DFT results

At the DFT-PBEsol level, the (11-20) surface of PtNiF2 (R-3m) (8.4 Å film) shows an E<sub>vac</sub> − E<sub>F</sub> of 5.01 eV.

At the DFT-HSE06 level, an oxygen substitutional on fluorine (5-fold site) in francium copper fluoride Fr<sub>2</sub>CuF<sub>5</sub> (P4/mmm) (O doping level: 10%) (remark: doubtful: the cells may differ in a second way, such as a distortion that only some of them made, so their differences needn't come from the stated change) shows a net magnetic moment of the simulation cell (spin only) of 3 μB and a maximum site-projected spin moment of 1.196 μB.

According to DFT-r2SCAN, a titanium substitutional on yttrium (site 2 of 2) in yttrium silicide YSi<sub>3</sub> (I4/mmm) (Ti doping level: 12.5%) has a density of states N(E) averaged over approximately E<sub>F</sub> ± 0.4 eV of 0.384 states/eV per atom.

At the HISS level, tetragonal indium(II) telluride shows a computed E<sub>g</sub> of 0.45 eV. Measurements on it find a band gap of 0.4 eV (tetragonal TlSe-type, 77 K, scanning tunnelling spectroscopy).

According to DFT-r2SCAN, a (100) slab of magnesium cadmium zinc sulfide Mg<sub>2</sub>CdZn<sub>2</sub>S<sub>5</sub> (I-4m2) (3.9 Å slab) has a mean nearest-neighbour (NN) spacing of 2.314 Å, a height difference between the highest and lowest nuclei in the film of 3.595 Å and a closest atom–atom distance of 2.238 Å.

According to DFT-r2SCAN, a (11-20) film of KPtF6 (about 7 Å thick, with Cl for the outermost F) has an E<sub>vac</sub> − E<sub>F</sub> of 7.25 eV.

At the DFT-PBEsol level, Si substituting for O (4-fold site) in tetragonal SrTiO3 (I4/mcm) (1 in 24) shows a computed gap between the highest occupied and lowest unoccupied levels of 0.064 eV.

According to DFT-PBEsol, a neutral iron vacancy defect (site 3 of 6) in intermetallic MnFe<sub>14</sub>Ga (Cmmm) (vs. pure elements, 32 atoms/cell) has a formation energy of 1.59 eV.